compound  symmetry  functional  compressional wave velocity v_p [km/s]  v_T [km/s]  T_D [K]  observed
zinc-blende mercuric selenide  -  optB86b-vdW  2.84  1.23  131  Debye temperature 151 K (from elastic constants, 10 MHz pulse-echo elastic constants)
beta-pyrochlore Os2RbO6  -  rVV10  5.78  3.35  449  Debye temperature 186 K (β-pyrochlore)
hcp Sc  P63/mmc  DFT (r2SCAN)  5.97  3.52  397  longitudinal speed of sound 5.57 km/s (polycrystal, transducer transit time), transverse speed of sound 3.07 km/s (polycrystal, transducer transit time), Debye temperature 360 K (compiled low-temperature limit)
1T-CrTe2  P-3m1  vdW-DF2  2.74  1.39  142  -
A15 Nb3Ge  Pm-3n  rVV10  5.47  2.65  340  longitudinal speed of sound 5.78 km/s (300 K), transverse speed of sound 2.9 km/s (300 K), Debye temperature 304 K (A15, calorimetric, low-temperature specific heat)
geversite (platinum diantimonide)  -  rVV10  4.03  2.25  255  Debye temperature 325 K (single crystal, 300 K, calorimetric, approximate, heat capacity)
aluminum antimonide (AlSb)  #216  revPBE  4.61  2.68  281  longitudinal speed of sound 4.85 km/s (298 K), transverse speed of sound 2.84 km/s, Debye temperature 292 K
KLuW (KLuW2O8)  #15  BLYP  3.76  1.69  214  Debye temperature 303 K (calorimetric, T^3 term of the low-temperature heat capacity)
rutile chromium dioxide  #136  revTPSS  9.07  4.86  748  -
Al3Pd2Sm  #191  rVV10  5.31  2.95  371  -
SnMn3  #194  AM05  5.36  2.71  375  -
cubic cobalt diselenide  -  DFT-PBE  5.08  2.99  386  Debye temperature 345 K (calorimetric, low-temperature specific heat)
bcc niobium metal  -  vdW-DF2  4.80  1.65  202  longitudinal speed of sound 5068 m/s (293 K), transverse speed of sound 2092 m/s, or 2.092 km/s (293 K), Debye temperature 276 K (bcc)
fcc aluminum  -  optB86b-vdW  6.54  3.27  429  longitudinal speed of sound 6400 m/s, or 6.4 km/s (298 K), transverse speed of sound 3.04 km/s (approximate), Debye temperature 428 K (fcc)
beta-pyrochlore Os2CsO6  -  r2SCAN+D3  5.82  3.38  458  Debye temperature 232 K (β-pyrochlore)
marcasite-type ruthenium diantimonide  #58  BLYP  4.72  2.86  326  Debye temperature 359 K (single crystal, calorimetric, specific heat)
chalcopyrite copper indium diselenide  #122  AM05  3.98  2.02  230  longitudinal speed of sound 3.77 km/s (diamond-like, literature experiment), transverse speed of sound 2.1 km/s (diamond-like, literature experiment), Debye temperature 218 K (chalcopyrite)
zinc-blende indium(III) antimonide  #216  SCAN  3.60  1.99  200  longitudinal speed of sound 3.4 km/s, transverse speed of sound 1.91 km/s (293 K), Debye temperature 202 K
alpha-zirconium  -  LAK  5.04  2.79  316  longitudinal speed of sound 4650 m/s (hexagonal, 298 K), transverse speed of sound 2.3 km/s, Debye temperature 291 K (compiled low-temperature limit)
Heusler Pd2LiGe  #225  MS2  4.47  1.81  228  Debye temperature 244 K (from the heat capacity's T³ term, on a polycrystal)
Cs  Fm-3m  vdW-DF3-opt2  1.26  0.609  41.1  Cs (Im-3m): transverse speed of sound 590 m/s (at 12 MHz), Debye temperature 38 K (compiled low-temperature limit); Cs (bcc, Im-3m): longitudinal speed of sound 1090 m/s (293 K)
Al20Ti2La  #227  r2SCAN+D4  7.56  4.61  590  -
Mn2BaSb2  #139  LAK  3.30  1.81  189  Debye temperature 202 K (tetragonal ThCr2Si2-type, calorimetric, heat capacity)
rock-salt silver(I) chloride  #225  revPBE+D3  3.19  1.14  131  longitudinal speed of sound 3.132 km/s (rock salt, 293 K, Hill average of single-crystal constants, ultrasonic pulse), transverse speed of sound 1.194 km/s (rock salt, 295 K, Hill average of single-crystal elastic constants, ultrasonic pulse), Debye temperature 183 K
NiLuC2  #38  vdW-DF-cx  5.84  3.38  494  NiLuC2 (monoclinic CDW superstructure, Cm): Debye temperature 500 K (single crystal, calorimetric, low temperature specific heat)
magnetite (ferrosoferric oxide)  -  vdW-DF2  6.71  3.22  482  longitudinal speed of sound 7.38 km/s (298 K), transverse speed of sound 3407 m/s (magnetite, inverse spinel, single crystal, isotropic aggregate average from single-crystal constants, GHz ultrasonic interferometry), Debye temperature 314 K (300 to 800 K, effective value for Fe on octahedral B site only, from recoil-free fraction, Mössbauer line areas)
lanthanum tritelluride (LaTe3)  #63  DFT (r2SCAN)  2.97  1.69  158  Debye temperature 180 K (from the low-temperature heat capacity, on a single crystal)
bcc barium metal  -  BEEF-vdW  2.12  1.25  99.2  longitudinal speed of sound 2080 m/s (bcc, 293 K), transverse speed of sound 1160 m/s, or 1.16 km/s (W type (bcc)), Debye temperature 110 K (low temperature)
heazlewoodite (nickel subsulphide)  -  AM05  6.10  3.20  453  -
thallium gallium telluride (TlGaTe2)  #140  BEEF-vdW  2.35  1.34  135  Debye temperature 155 K (TlSe type)
fluorite calcium fluoride  -  BEEF-vdW  6.23  3.43  462  longitudinal speed of sound 6.655 km/s (fluorite, 298 K, Hill average of single-crystal constants, pulse ultrasonic), transverse speed of sound 3.68 km/s (273.1 K, Hill average of single-crystal constants), Debye temperature 479 K (fluorite, calorimetric)
B20 GaPd  -  vdW-DF2  3.24  1.74  222  -